r2SCAN+D4 run on hexagonal close-packed Re finished: elastic stiffness coefficient c33 = 721 GPa, elastic stiffness coefficient c44 = 160 GPa, elastic stiffness coefficient c66 = 180 GPa; vs measured: C33 = 683 GPa (hcp), C44 = 162.5 GPa (single crystal, 300 K), C66 = 171.4 GPa (hexagonal, single crystal, 298 K)
OFR2 run on zinc-blende CdS (F-43m) finished: elastic stiffness coefficient c33 = 74.3 GPa, elastic stiffness coefficient c44 = 24.4 GPa, elastic stiffness coefficient c66 = 24.4 GPa
PBE0 run on filled skutterudite PrFe4P12 finished: elastic stiffness coefficient c33 = 354 GPa, elastic stiffness coefficient c44 = 128 GPa, elastic stiffness coefficient c66 = 128 GPa
r2SCAN+D4 run on TmPO4 (I41/amd) finished: elastic stiffness coefficient c33 = 408 GPa, elastic stiffness coefficient c44 = 89.2 GPa, elastic stiffness coefficient c66 = 22.8 GPa; vs measured: C44 = 67 GPa (zircon, earlier measurement), C66 = 16 GPa (zircon, earlier measurement)
BEEF-vdW run on cubic Mg2Sn finished: elastic stiffness coefficient c33 = 68.5 GPa, elastic stiffness coefficient c44 = 32.2 GPa, elastic stiffness coefficient c66 = 32.2 GPa; vs measured: C44 = 36.6 GPa
r2SCAN+D3 run on ZnTe finished: elastic stiffness coefficient c33 = 73.9 GPa, elastic stiffness coefficient c44 = 34.4 GPa, elastic stiffness coefficient c66 = 34.4 GPa; vs measured: C44 = 30.8 GPa (cubic)
LDA run on theta-CuAl2 finished: elastic stiffness coefficient c33 = 202 GPa, elastic stiffness coefficient c44 = 30.9 GPa, elastic stiffness coefficient c66 = 51.1 GPa
optB86b-vdW run on YAG (Y3Al5O12) finished: elastic stiffness coefficient c33 = 316 GPa, elastic stiffness coefficient c44 = 107 GPa, elastic stiffness coefficient c66 = 107 GPa; vs measured: C44 = 115 GPa (cubic)
r2SCAN0 run on Nb2SnC MAX phase finished: elastic stiffness coefficient c33 = 308 GPa, elastic stiffness coefficient c44 = 132 GPa, elastic stiffness coefficient c66 = 92.5 GPa
LDA run on zinc blende AlP finished: elastic stiffness coefficient c33 = 132 GPa, elastic stiffness coefficient c44 = 61.5 GPa, elastic stiffness coefficient c66 = 61.5 GPa
revTPSS run on α-AgGaO2 (R-3m) finished: elastic stiffness coefficient c33 = 426 GPa, elastic stiffness coefficient c44 = 8.4 GPa, elastic stiffness coefficient c66 = 77.9 GPa
rVV10 run on B2 FeAl finished: elastic stiffness coefficient c33 = 254 GPa, elastic stiffness coefficient c44 = 140 GPa, elastic stiffness coefficient c66 = 140 GPa
vdW-DF-cx run on rock salt RbCl (Fm-3m) finished: elastic stiffness coefficient c33 = 38.7 GPa, elastic stiffness coefficient c44 = 4.4 GPa, elastic stiffness coefficient c66 = 4.4 GPa; vs measured: C44 = 4.68 GPa
PBE run on Cr3Si-type Mo3Si finished: elastic stiffness coefficient c33 = 466 GPa, elastic stiffness coefficient c44 = 111 GPa, elastic stiffness coefficient c66 = 111 GPa; vs measured: C44 = 130 GPa (single crystal, nanoindentation)
revTPSS run on hcp Tc finished: elastic stiffness coefficient c33 = 597 GPa, elastic stiffness coefficient c44 = 138 GPa, elastic stiffness coefficient c66 = 139 GPa
PBEsol run on xenotime-type LuPO4 finished: elastic stiffness coefficient c33 = 383 GPa, elastic stiffness coefficient c44 = 81.6 GPa, elastic stiffness coefficient c66 = 23.1 GPa; vs measured: C33 = 382 GPa (Brillouin scattering), C44 = 84.6 GPa (Brillouin scattering), C66 = 21.7 GPa (Brillouin scattering)
r2SCAN+D4 run on rock-salt RbI (Fm-3m) finished: elastic stiffness coefficient c33 = 29.7 GPa, elastic stiffness coefficient c44 = 2.9 GPa, elastic stiffness coefficient c66 = 2.9 GPa; vs measured: C44 = 2.78 GPa (NaCl structure, single crystal, 298 K, adiabatic, ultrasonic)
BEEF-vdW run on B1 PbS finished: elastic stiffness coefficient c33 = 118 GPa, elastic stiffness coefficient c44 = 19.7 GPa, elastic stiffness coefficient c66 = 19.7 GPa; vs measured: C44 = 25 GPa (galena, single crystal, 298 K)
OFR2 run on γ-CuI (F-43m) finished: elastic stiffness coefficient c33 = 60.2 GPa, elastic stiffness coefficient c44 = 23.1 GPa, elastic stiffness coefficient c66 = 23.1 GPa; vs measured: C44 = 18.2 GPa (sphalerite)
PBE run on W (Im-3m) finished: elastic stiffness coefficient c33 = 520 GPa, elastic stiffness coefficient c44 = 143 GPa, elastic stiffness coefficient c66 = 143 GPa; vs measured: C44 = 160.7 GPa (single crystal, 300 K, adiabatic)
vdW-DF-cx run on srebrodolskite (Ca2Fe2O5) finished: elastic stiffness coefficient c33 = 200 GPa, elastic stiffness coefficient c44 = 59.9 GPa, elastic stiffness coefficient c66 = 57.3 GPa
vdW-DF2 run on BIBO (BiB3O6) finished: elastic stiffness coefficient c33 = 113 GPa, elastic stiffness coefficient c44 = 14.4 GPa, elastic stiffness coefficient c66 = 65.2 GPa
revPBE+D3 run on NaCl-type LiBr finished: elastic stiffness coefficient c33 = 64.4 GPa, elastic stiffness coefficient c44 = 23.5 GPa, elastic stiffness coefficient c66 = 23.5 GPa; vs measured: C44 = 19.3 GPa (rocksalt)
AM05 run on Ti3SiC2 MAX phase finished: elastic stiffness coefficient c33 = 375 GPa, elastic stiffness coefficient c44 = 167 GPa, elastic stiffness coefficient c66 = 148 GPa
RPBE run on HoVO4 (I41/amd) finished: elastic stiffness coefficient c33 = 278 GPa, elastic stiffness coefficient c44 = 43.1 GPa, elastic stiffness coefficient c66 = 20.4 GPa; vs measured: C33 = 310.5 GPa, C44 = 48.5 GPa, C66 = 16.1 GPa
OFR2 run on C15 ZrCr2 finished: elastic stiffness coefficient c33 = 268 GPa, elastic stiffness coefficient c44 = 64.5 GPa, elastic stiffness coefficient c66 = 64.5 GPa
r2SCAN0 run on Ru finished: elastic stiffness coefficient c33 = 795 GPa, elastic stiffness coefficient c44 = 240 GPa, elastic stiffness coefficient c66 = 238 GPa; vs measured: C33 = 624 GPa (hcp, 300 K), C44 = 181 GPa (hcp, 300 K), C66 = 187.5 GPa (hcp, 300 K)
BEEF-vdW run on V2AlC MAX phase finished: elastic stiffness coefficient c33 = 326 GPa, elastic stiffness coefficient c44 = 150 GPa, elastic stiffness coefficient c66 = 130 GPa
r2SCAN+D4 run on orthorhombic LaGaO3 finished: elastic stiffness coefficient c33 = 340 GPa, elastic stiffness coefficient c44 = 106 GPa, elastic stiffness coefficient c66 = 95.9 GPa
r2SCAN+rVV10 run on delafossite CoPdO2 (R-3m) finished: elastic stiffness coefficient c33 = 617 GPa, elastic stiffness coefficient c44 = 59.6 GPa, elastic stiffness coefficient c66 = 111 GPa
r2SCANh run on rhombohedral LaAlO3 (R-3c) finished: elastic stiffness coefficient c33 = 416 GPa, elastic stiffness coefficient c44 = 126 GPa, elastic stiffness coefficient c66 = 110 GPa; vs measured: C33 = 411 GPa (Brillouin scattering and ultrasound), C44 = 121 GPa (Brillouin scattering and ultrasound), C66 = 93 GPa (Brillouin scattering and ultrasound)
PBE0 run on R-phase BiFeO3 finished: elastic stiffness coefficient c33 = 142 GPa, elastic stiffness coefficient c44 = 28.1 GPa, elastic stiffness coefficient c66 = 55.8 GPa; vs measured: C44 = 40 GPa (by acoustic pump-probe spectroscopy, on a single crystal)